Calculated properties

HSE06 gives Fe$_4$IrRhSi$_2$ in P$\bar{4}$m2 a net spin moment of 1.33 μB per atom.
vdW-DF-cx gives Co$_2$MnTl$_3$ in P4/mmm a net spin moment of 0.78 μB per atom.
PBEsol+U predicts that CmCl$_3$ in P6$_3$/m (+2.4% shear deformation between [11$\bar{2}$0] and [1$\bar{1}$00]) has a net spin moment of 1.75 μB per atom.
HSE06 predicts that MoSe$_8$Ti$_2$Zr in P2/m has a net spin moment of 0.17 μB per atom.
HSE06 predicts that CuO$_8$Zn$_7$ in P4/mmm (under biaxial strain of +2% in the (110) plane, other dimensions fixed) has a net spin moment of 0.06 μB per atom.
LDA predicts that Fe2Mn in C2/m (+3% uniaxial strain along [010]) has a net spin moment of 0.00 μB per atom.
mTASK gives Fe$_2$Pd$_7$Pt$_3$ in C2/m a net spin moment of 0.84 μB per atom.
r2SCAN gives CoGeIrMn in F$\bar{4}$3m a net spin moment of 1.25 μB per atom.
WC gives FeMnNiPd in Pmmm a net spin moment of 0.00 μB per atom.
TM gives CoPd in P3m1 a net spin moment of 1.05 μB per atom. Measurements on CoPd (phase not stated) find a saturation moment per atom of 1.16 μB.
AM05 predicts that Fe3Co3PdNi5 in Pmm2 has a net spin moment of 1.38 μB per atom.
r2SCAN predicts that CsF$_6$Os in R$\bar{3}$m has a net spin moment of 0.38 μB per atom.
PBEsol predicts that ScCu2O4 in I41/a has a net spin moment of 0.12 μB per atom.
LAK predicts that hexagonal close-packed Ni (+0.75% shear deformation between [0001] and [1$\bar{1}$00]) has a net spin moment of 0.74 μB per atom. As measured, unstrained Ni (Fm-3m) has a saturation moment per atom of 0.6 μB (bulk).
r2SCAN gives Pd$_3$V in P6$_3$/mmc ((0001) plane strained biaxially by -0.75%) a net spin moment of 0.32 μB per atom.
r2SCAN gives CoMo$_5$Ti$_2$ in Pmmm (uniaxial strain ε = +1% along [100]) a net spin moment of 0.15 μB per atom.
PBEsol gives Fe$_3$Ni$_5$ in R$\bar{3}$m ((0001) plane strained biaxially by +0.8%) a net spin moment of 1.34 μB per atom.
r2SCAN+rVV10 gives Co$_2$Ga$_2$Se$_5$ in P$\bar{3}$m1 (in the Mn$_2$Ga$_2$Se$_5$ lattice) a net spin moment of 0.22 μB per atom.
vdW-DF2 predicts that FeGaIr$_2$PdTi$_2$Zn in I2$_1$2$_1$2$_1$ (uniaxial strain ε = -2.4% along [100]) has a net spin moment of 0.04 μB per atom.
r2SCAN predicts that CuCoAl in P-62m has a net spin moment of 0.32 μB per atom.
PBEsol predicts that F$_6$MnNa$_2$ in P$\bar{3}$1m (opposite spins on successive (0001) layers) has a net spin moment of 0.00 μB per atom.
r2SCAN+rVV10 predicts that MnS$_2$ in R$\bar{3}$m (in the TiS$_2$ lattice) has a net spin moment of 1.00 μB per atom.
PBEsol predicts that NpSn3 in P4/mmm (+1.5% biaxial strain in the (100) plane) has a net spin moment of 0.00 μB per atom.
HSE06 gives Cu$_2$Si$_2$U in P4/nmm (under biaxial strain of +3% in the (100) plane, other dimensions fixed) a net spin moment of 0.43 μB per atom. Measurements on unstrained Cu2Si2U (I4/mmm) find a saturation moment per atom of 0.31 μB (single crystal, 4.2 K, magnetisation).
r2SCAN gives ScNbMn2 in P4/mmm a net spin moment of 0.96 μB per atom.
PBEsol gives Ni$_2$P$_2$U in I4/mmm (uniaxial strain ε = +1.5% along [110]) a net spin moment of 0.35 μB per atom.
r2SCAN predicts that GaGd$_4$Hg$_2$Pt in Pmmm (under uniaxial strain of -2.25% in the [010] direction, other dimensions fixed) has a net spin moment of 3.68 μB per atom.
r2SCAN predicts that CoFeNi in Amm2 has a net spin moment of 1.75 μB per atom. Measurements on Fe0.333Co0.333Ni0.333 (alloy, Fm-3m) find a saturation moment per atom of 1.702 μB (5 K, SQUID magnetometry).
PBEsol gives AgAu$_4$Pt$_2$Ru in R$\bar{3}$m a net spin moment of 0.22 μB per atom.
LDA+U predicts that NdCuPb in P63/mmc (remark: not the ground state) has a net spin moment of 1.03 μB per atom.
r2SCAN+D3(BJ) gives S$_4$TaV in C2/m a net spin moment of 0.32 μB per atom.
BEEF-vdW gives SrCaFeSnO6 in F-43m a net spin moment of 0.40 μB per atom.